CoNiGa2 (P4/mmm), P4/mmm ordered phase, 11% dissimilar pairs by DFT (r2SCAN) -> mean atomic volume 11.8 Å^3/atom
hexagonal tungsten carbide, uniaxially strained by +1.5% along [11-20] by SOGGA -> mean atomic volume 10.3 Å^3/atom [experimental value: unstrained WC (P-6m2): volume 10.32 Å³/atom (diffraction)]